Calculated properties

Formula	Space group	Method	Result	experiment
Na2MgMnO4	P2/m	HSE06	calculated lowest direct bandgap 3.47 eV	-
monoclinic C<sub>12</sub>H<sub>8</sub>Cl<sub>4</sub>N<sub>2</sub>	C2/c, monoclinic	HSE06	calculated lowest direct bandgap 3.79 eV; calculated fundamental gap including spin–orbit effects 3.70 eV	-
rhombohedral K<sub>3</sub>Ag<sub>3</sub>ZnF<sub>8</sub>	R-3m, rhombohedral	HSE06	calculated lowest direct bandgap 3.99 eV; calculated fundamental gap including spin–orbit effects 3.87 eV	-
orthorhombic BaCdO<sub>2</sub>	Pnma, orthorhombic	HSE06	calculated lowest direct bandgap 2.37 eV; calculated fundamental gap including spin–orbit effects 2.26 eV	-
monoclinic RbUOCl<sub>4</sub>	C2/m, monoclinic	HSE06	calculated lowest direct bandgap 3.82 eV	-
Sr2FeWO6	P-1	r2SCAN+U	calculated lowest direct bandgap 1.78 eV; calculated fundamental gap including spin–orbit effects 1.68 eV	-
Ba2FeScAsO3	P4/nmm	HSE06	calculated lowest direct bandgap 1.40 eV	-
InSnSe3	P-31m	HSE06	calculated lowest direct bandgap 1.29 eV; calculated fundamental gap including spin–orbit effects 0.71 eV; calculated minimum direct band gap with spin-orbit coupling 1.17 eV	-
tetragonal beryllium imide	P4/nmm, tetragonal	HSE06	calculated lowest direct bandgap 4.65 eV; calculated fundamental gap including spin–orbit effects 4.65 eV	-
tetragonal Cs<sub>2</sub>NbI<sub>2</sub>Br<sub>4</sub>	I4/mmm, tetragonal	HSE06	calculated lowest direct bandgap 1.20 eV	-
trigonal NiIrCl<sub>6</sub>	P-31c, trigonal	HSE06	calculated lowest direct bandgap 0.69 eV	-
C17H11Cl3N2O3	P-1	r2SCAN+rVV10	calculated lowest direct bandgap 2.16 eV	-
triclinic C<sub>14</sub>H<sub>21</sub>NO<sub>3</sub>Si	P-1, triclinic	r2SCAN+rVV10	calculated lowest direct bandgap 2.44 eV	-
monoclinic PbAcCuS<sub>3</sub>	P2<sub>1</sub>/m, monoclinic	HSE06	calculated lowest direct bandgap 2.32 eV; calculated fundamental gap including spin–orbit effects 2.25 eV; calculated minimum direct band gap with spin-orbit coupling 2.25 eV	-
monoclinic K<sub>2</sub>Sc<sub>2</sub>SnSe<sub>6</sub>	C2/m, monoclinic	HSE06	calculated lowest direct bandgap 1.82 eV; calculated fundamental gap including spin–orbit effects 1.28 eV; calculated minimum direct band gap with spin-orbit coupling 1.67 eV	-
Ba2La2ZnW2O12	R-3	HSE06	calculated lowest direct bandgap 4.75 eV; calculated fundamental gap including spin–orbit effects 4.70 eV; calculated minimum direct band gap with spin-orbit coupling 4.70 eV	band gap = 3.75 eV (powder, diffuse reflectance)